Simulation summary

According to rev-vdW-DF2, B11 ZrAg [P4/nmm, tetragonal] has a cell volume per atom of 19.8 A^3/atom. Experiment gives it a volume of 19.85 Å³/atom (diffraction).

At the RPBE level, tetragonal palladium sulfide shows a cell volume per atom of 18.2 A^3/atom. As measured, PdS (P42/m) has a volume of 17.08 Å³/atom (diffraction).

According to r2SCAN+U, orthorhombic gadolinium manganite has a cell volume per atom of 11.7 A^3/atom. In experiments on it, the volume is 11.59 Å³/atom (diffraction).

According to DFT-PBEsol, EuOs4Sb12 (europium osmium antimonide) [Im-3, cubic] has a cell volume per atom of 23.7 A^3/atom.

According to r2SCANh, hedenbergite (CaFeSi2O6) has a cell volume per atom of 11.2 A^3/atom. Experiment gives CaFeSi2O6 (C2/c) a volume of 11.27 Å³/atom (diffraction).

At the r2SCAN0 level, ferroelectric tin thiohypodiphosphate (remark: it relaxed far from the starting structure) shows a cell volume per atom of 25.0 A^3/atom. In experiments on Sn2P2S6 (Pc), the volume is 22.86 Å³/atom (diffraction).

At the AFQMC level, zinc-blende InSb [F-43m] (on the r2SCAN+rVV10 structure) (remark: in a supercell of 8 atoms, carried to the infinite crystal by the RPA) shows a cell volume per atom of 33.8 A^3/atom. In the lab, it shows a volume of 33.85 Å³/atom (diffraction).

At the DFT-r2SCAN level, magnesite (magnesium carbonate) shows a cell volume per atom of 9.2 A^3/atom. Experimentally, it has a volume of 9.32 Å³/atom (diffraction).